DFT results

| Formula | Theory | Volume [Å³ per atom] | measured |
|---|---|---|---|
| FeB-type LaSi | DFT (r2SCAN) | 26 | volume 25.16 Å³/atom (diffraction) |